Zn₂Ba₄PNAs₂ (Pm), -1.5% isotropic strain within the (001) plane by r2SCAN50 → calculated smallest direct gap 3.292 eV
B₄As₃P (P-43m) by r2SCAN+D4 → calculated smallest direct gap 1.500 eV
36H-SiC, -1.5% isotropic strain within the (0001) plane by HSE → calculated smallest direct gap 3.930 eV, strain-induced change in total energy 9.418 meV atom⁻¹, average in-plane normal stress (+ tensile, − compressive) -10.07 GPa [experimental value: unstrained SiC (3C, F-43m): smallest direct gap = 6.0 eV (298 K)]
Hg₂PdCs₂Cl₈ (C2/m), in the unit cell of Tl₂PdHg₂Cl₈ by DD-r2SCANH → calculated smallest direct gap 4.492 eV
Cs3NbSe2Te2 (Fmm2) by optB88-vdW → calculated smallest direct gap 1.551 eV
SbInO₃ (Pnma), +3.6% [010]/[001] shear strain by HSE → calculated smallest direct gap 3.033 eV, strain-induced change in total energy 4.492 meV atom⁻¹, shear stress component 2.972 GPa
stishovite (SiO₂) by rev-vdW-DF2 → calculated smallest direct gap 5.036 eV [experimental value: optical gap = 8.75 eV (single crystal, 290 K, optical absorption threshold)]
In₇Te₁₀ (R32) by GW (G0W0@r2SCAN) → calculated smallest direct gap 1.958 eV